Within PBE+D3(BJ), rhombohedral Sb2Se3 (remark: without LO-TO splitting) is found to have a highest zone-center phonon of 207 cm⁻¹. In experiments on Sb2Se3 (Pnma), the highest zone-centre phonon is 213 cm⁻¹ (at 300 K, by Raman spectroscopy, on a single crystal). beta-Si3N4 [P63/m] (+0.8% biaxial strain in the (0001) plane) was studied in DFT-PBEsol (remark: without LO-TO splitting), where its highest zone-center phonon equals 1026 cm⁻¹. When unstrained Si3N4 (P63/m) is measured, the highest zone-centre phonon is 1047 cm⁻¹ (Raman). Na5MnO5 [C2/c, monoclinic] (NSP calculation) was studied in DFT-PBE, where its calculated band gap equals 0.00 eV. MgCuAl4O8 [F-43m, cubic] was studied in MACE-MPA-0 (machine-learned potential) (remark: without LO-TO splitting), where its highest zone-center phonon equals 725 cm⁻¹. AlGaP2 [P-4m2] was studied in rSCAN, where its lowest optical phonon at the zone centre (negative if imaginary) equals 130.9 cm⁻¹. Within DFT-PBEsol, ScCr2 [P6_3/mmc, hexagonal] is found to have a calculated band gap of 0.00 eV. Within PET-MAD-S 1.6 (machine-learned potential), spinel MgAl2S4 is found to have a formation energy of -1.41 eV per atom. Within revTPSS, InGa2Al2P5 [Imm2] (-3.6% biaxial strain in the (010) plane, other dimensions held) is found to have an electron effective mass of 0.35 electron masses. Within PET-MAD-S 1.6 (machine-learned potential), Rb2PtC2 [P-3m1, trigonal] is found to have a volume of 25.8 Å³ per atom. In the lab, it shows a volume of 26.08 Å³/atom (diffraction). CdGa2O4 spinel ((001) biaxial strain, ε = -0.5%) was studied in GFN1-xTB (tight binding), where its energy relative to the unstrained cell equals 0.149 meV/atom and its mean in-plane stress, positive in tension equals -0.394 GPa. Within DFT-PBE, V3S4 [P6_3/m, hexagonal] ([11-20] axis strained uniaxially by +0.8%) is found to have a density of states within about 0.4 eV of the Fermi level of 0.609 states/eV per atom, an energy relative to the unstrained cell of 0.365 meV/atom and a uniaxial stress, positive in tension of 0.895 GPa. Within PBE0@PBE, InGaAl5As7 [Cm, monoclinic] ([010] axis strained uniaxially by +2%) is found to have a calculated band gap of 2.31 eV. Within DFT-PBE, InScSi2O7 [C2] (remark: without LO-TO splitting) is found to have a highest zone-center phonon of 1100 cm⁻¹. Within DFT-PBE, KBiO3 [R-3c, rhombohedral] (remark: doubtful: the gap is so narrow that the bands may be crossed or inverted) is found to have a calculated band gap of 0.08 eV. As measured, KBiO3 (phase not stated) has a band gap of 2.04 eV. Within DFT-PBEsol, CuGaS2 [P4/mmm, tetragonal] ([001] axis strained uniaxially by +1%) is found to have a lowest optical phonon at the zone centre (negative if imaginary) of 71.61 cm⁻¹. Cu3Co2Ni [P-3m1, trigonal] was studied in DFT-PBE, where its magnetic moment equals 0.57 μB per atom.